First-principles data

## Rb3TaSe4 [I-43m]
HSE06 results
lattice constant a: 8.410 Å
density: 4.206 g/cm³
mean distance to the nearest neighbour: 2.789 Å

## WNi7 [No. 225]
LDA results
theoretical band gap: 0.00 eV

## Zn6InO8 [No. 225]
HSE06 results
remark: doubtful: the average over energy may be far from the value at the Fermi level itself, and can even change the other way
density of states within about 0.4 eV of the Fermi level: 0.255 states/eV per atom

## L12 TaCo3 [Pm-3m], +1.5% uniaxial strain along [111]
rMS-RPBEl results
volume: 11.8 Å³ per atom
measured: unstrained TaCo3 (Pm-3m): volume 12.36 Å³/atom (diffraction)

## Pt7Pb [No. 225], +2% biaxial strain in the (110) plane
PBEsol results
energy relative to the unstrained cell: 10.67 meV/atom
mean in-plane stress, positive in tension: 5.774 GPa

## Ca2Au3As4 [No. 99]
HSE06 results
remark: doubtful: it includes the strain energy of another functional's geometry
formation energy: -0.45 eV per atom

## NiGaSe2 [No. 25]
BLYP results
density of states within about 0.4 eV of the Fermi level: 0.663 states/eV per atom

## La3BiSe2 [No. 164]
PET-OMAD-S (machine-learned potential) results
volume: 30.0 Å³ per atom

## Cu3S2Se [No. 160]
r2SCAN results
elastic constant C33: 145.0 GPa
elastic constant C44: 17.21 GPa
Poisson's ratio (Hill average): 0.406
longitudinal speed of sound in a polycrystal: 4.624 km/s
transverse speed of sound in a polycrystal: 1.844 km/s
elastic Debye temperature: 236.6 K

## Cd4ZnSTeSe3 [No. 5], +0.8% uniaxial strain along [010]
Stillinger-Weber (force field) results
energy relative to the unstrained cell: 0.342 meV/atom
uniaxial stress, positive in tension: 0.512 GPa

## AuInTe2 [No. 122]
PBEsol results
remark: without LO-TO splitting
highest zone-center phonon: 165 cm⁻¹

## MnFe3Co [I4mm]
PBEsol results
density: 8.560 g/cm³
mean distance to the nearest neighbour: 2.409 Å
lattice constant a: 2.790 Å
lattice constant c: 14.03 Å
mean distance from the Co site to its 14 nearest neighbours: 2.584 Å

## AuGaS2 [No. 122]
r2SCAN results
hole mass (harmonic mean over directions): 0.189 m_e

## BaZnSi [No. 194]
MACE-MPA-0 (machine-learned potential) results
bulk modulus: 44 GPa

## WCo12 [No. 204]
SevenNet-l3i5 (machine-learned potential) results
lowest optical phonon at the zone centre (negative if imaginary): 85.60 cm⁻¹

## Nb8Ni3Pd [C2/m]
MS-PBEl results
density of states within about 0.4 eV of the Fermi level: 0.833 states/eV per atom

## RaCd2P2 [No. 164]
r2SCAN results
electron effective mass: 0.10 electron masses

## Pd5Ag2As [No. 139]
PET-MAD-S 1.6 (machine-learned potential) results
remark: doubtful: it relaxed to a cell whose proportions differ from the given one's by over 8%
elastic constant C44: 65.34 GPa
Poisson's ratio (Hill average): 0.373
longitudinal speed of sound in a polycrystal: 4.131 km/s
transverse speed of sound in a polycrystal: 1.858 km/s
elastic Debye temperature: 250.3 K

## WCo5PtAl [No. 38]
PBEsol results
magnetic moment: 0.38 μB per atom

## BiPTe3 [No. 160]
PET-OMAD-S+D3(BJ) (machine-learned potential) results
elastic constant C44: 42.64 GPa
Poisson's ratio (Hill average): 0.324

## HfNb2WC3 [R3m], at 3 GPa
r2SCAN results
lattice constant a: 3.136 Å
lattice constant c: 30.40 Å
density: 11.24 g/cm³
mean distance to the nearest neighbour: 2.183 Å
shortest distance from C to its first shell of neighbours: 2.105 Å
longest distance from C to its first shell of neighbours: 2.289 Å

## Sr4Bi2S [I4/mmm]
r2SCAN results
electron effective mass: 0.10 electron masses

## La6C2SnSb [Fm-3m]
r2SCAN results
bulk modulus: 66 GPa

## Ca6In2O [No. 225]
HSE03 results
volume: 27.9 Å³ per atom